Calculated properties

Ru₂PtAg (P3m1) | PBE | density of states within about 0.4 eV of the Fermi level: 0.708 states/eV per atom
TaNbW2SSe7 (Pm) | rev-vdW-DF2 | density of states within about 0.4 eV of the Fermi level: 0.354 states/eV per atom
NbWS₄ (P6̄m2), Br(S) (next to 3 W), 1 of 16 replaced | PBE+D3(BJ) | density of states within about 0.4 eV of the Fermi level: 0.358 states/eV per atom
Mn₃Fe₃Si₂ (R3m), Al(Si) (next to 6 Fe and 2 Mn), 1 of 8 replaced | PBE (remark: doubtful) | density of states within about 0.4 eV of the Fermi level: 0.778 states/eV per atom | spin polarisation near the Fermi level: 48.62 % | net spin moment of the cell: 19.21 μB | largest spin moment on one atom: 2.415 μB
antifluorite Rh₂As | LAK | density of states within about 0.4 eV of the Fermi level: 0.354 states/eV per atom
ZrTaIr₂Si₂ (Pmn2₁), neutral V(Ir) (site 2 of 2), 24 atoms/cell | r2SCAN+rVV10 | density of states within about 0.4 eV of the Fermi level: 0.479 states/eV per atom
Zr₂Si₃Ge₅ (I4̄m2) | r2SCAN | density of states within about 0.4 eV of the Fermi level: 0.324 states/eV per atom
Pt2SSe2Te (Pm) | r2SCAN | density of states within about 0.4 eV of the Fermi level: 0.244 states/eV per atom
Th₂Zn (I4/mcm), Cd(Zn), Cd doping level: 25% | WC | density of states within about 0.4 eV of the Fermi level: 1.172 states/eV per atom
Mn₃Ge (P6₃/mmc) | SCAN | density of states within about 0.4 eV of the Fermi level: 0.752 states/eV per atom | spin polarisation near the Fermi level: -8.66 % | largest spin moment on one atom: 1.713 μB [experimental value: ordered moment = 2.5 μB (for Mn, roughly, at 100 K, by neutron diffraction, on a powder)]
NbSSe (Pm), Bi(Nb) (next to 2 S and 4 Se), Bi doping level: 8.33% | r2SCAN+D3(BJ) | density of states within about 0.4 eV of the Fermi level: 0.473 states/eV per atom
beta-LiAl (Fd-3m) | LDA | density of states within about 0.4 eV of the Fermi level: 0.183 states/eV per atom
C49 ZrSi₂, neutral V(Si) (next to 4 Si and 4 Zr), 30 atoms/cell | WC | density of states within about 0.4 eV of the Fermi level: 0.260 states/eV per atom
ZrTi3N4 (C2/m) | PBE | density of states within about 0.4 eV of the Fermi level: 0.419 states/eV per atom
Hf₄C₃N (Pm3̄m), O(C), 1 of 12 replaced | PBEsol | density of states within about 0.4 eV of the Fermi level: 0.175 states/eV per atom
face-centered cubic Au | LDA (remark: doubtful) | density of states within about 0.4 eV of the Fermi level: 0.278 states/eV per atom